First-principles data

1. V<sub>3</sub>W<sub>2</sub> in No. 166: SevenNet-l3i5 (machine-learned potential) cell volume per atom 14.5 Å³/atom
2. SeO2 in Pmc21: HSE06+D3 cell volume per atom 14.8 Å³/atom; vs experiment: SeO2 (P42/mbc): volume 14.75 Å³/atom (286 K, diffraction)
3. LaScOSe<sub>2</sub> in No. 129: r2SCAN meta-GGA cell volume per atom 22.4 Å³/atom
4. Fe<sub>7</sub>Pt<sub>2</sub>Co<sub>5</sub> in No. 123: SevenNet-0 (machine-learned potential) cell volume per atom 12.0 Å³/atom
5. Ti<sub>3</sub>AuIn<sub>2</sub> in No. 123: DFT-LDA cell volume per atom 17.3 Å³/atom
6. ordered Zr<sub>0.5</sub>Ti<sub>0.5</sub>S<sub>2</sub> in No. 12: DFT-LDA cell volume per atom 20.1 Å³/atom
7. Ti8CuPdZn2 in I4/mmm: PET-OMAD-S (machine-learned potential) cell volume per atom 15.5 Å³/atom
8. Mg<sub>3</sub>FeO<sub>4</sub> in No. 65: r2SCAN meta-GGA (remark: not the ground state) cell volume per atom 9.5 Å³/atom
9. Ba<sub>3</sub>Au<sub>4</sub>In<sub>2</sub> in No. 12, -0.8% uniaxial strain along [010]: GGA-PBEsol cell volume per atom 28.2 Å³/atom
10. CuAl2-type Cr<sub>2</sub>B: MS-PBEl cell volume per atom 9.2 Å³/atom; vs experiment: volume 9.67 Å³/atom (diffraction)
11. Mn3Fe2Co2 in R3m: GGA-PBEsol cell volume per atom 10.0 Å³/atom
12. MnPdPtO<sub>6</sub> in No. 163, spins alternating (0001) planes: SCAN+rVV10 cell volume per atom 11.0 Å³/atom
13. In<sub>5</sub>GaSb<sub>6</sub> in No. 156, at 4 GPa: PET-OMAD-S+D3(BJ) (machine-learned potential) cell volume per atom 30.1 Å³/atom
14. LiNbTe<sub>2</sub> in No. 194: r2SCAN meta-GGA cell volume per atom 22.9 Å³/atom
15. Ba<sub>2</sub>PtAl in No. 160: rev-vdW-DF2 cell volume per atom 37.6 Å³/atom
16. FePt<sub>4</sub>Zn in No. 123, -1.5% biaxial strain in the (001) plane: GGA-PBEsol cell volume per atom 14.0 Å³/atom
17. BaSrSc4O8 in P-31m: r2SCAN meta-GGA cell volume per atom 16.7 Å³/atom
18. Te<sub>2</sub>Se in No. 186, started as P63mc: DFT-LDA cell volume per atom 27.9 Å³/atom
19. C<sub>18</sub>H<sub>10</sub>Cl<sub>2</sub>O<sub>2</sub>Se<sub>2</sub> in No. 2: rVV10 cell volume per atom 11.3 Å³/atom
20. PdCo3SiGe3 in Cm, -1.6% biaxial strain in the (100) plane: r2SCAN meta-GGA cell volume per atom 13.3 Å³/atom
21. Sc<sub>4</sub>AgNi<sub>2</sub>Hg in No. 166: r2SCAN+rVV10 cell volume per atom 18.0 Å³/atom
22. Ga<sub>4</sub>NbSe<sub>8</sub> in No. 12: GGA-PBEsol cell volume per atom 23.9 Å³/atom
23. EuCoZn<sub>3</sub> in No. 221: SevenNet-l3i5 (machine-learned potential) cell volume per atom 19.8 Å³/atom
24. Mn<sub>2</sub>Mo<sub>3</sub>Pt<sub>2</sub>Ni<sub>3</sub> in No. 123, +2% biaxial strain in the (110) plane: GGA-PBEsol cell volume per atom 13.4 Å³/atom
25. Ta<sub>5</sub>Ga<sub>3</sub> in No. 140: r2SCAN meta-GGA cell volume per atom 16.6 Å³/atom
26. LuS<sub>2</sub> in No. 12: MACE-MPA-0 (machine-learned potential) cell volume per atom 21.9 Å³/atom
27. Zr4GaB in P4/mcc, at 10 GPa: r2SCAN meta-GGA cell volume per atom 17.2 Å³/atom
28. W<sub>3</sub>Nb<sub>3</sub>Pt<sub>2</sub> in No. 25: GGA-PBEsol cell volume per atom 16.1 Å³/atom
29. MnFe<sub>6</sub> in No. 12, +2% uniaxial strain along [010]: r2SCAN meta-GGA (remark: not the ground state; doubtful: it relaxed to a cell whose proportions differ from the given one's by over 8%) cell volume per atom 12.5 Å³/atom
30. La<sub>2</sub>Pd<sub>2</sub>Cd in No. 127: GGA-PBEsol cell volume per atom 23.7 Å³/atom
31. SnMg2S3 in P3m1: HSE06 hybrid DFT cell volume per atom 25.8 Å³/atom
32. GaBP<sub>2</sub> in No. 39: r2SCAN+rVV10 cell volume per atom 19.7 Å³/atom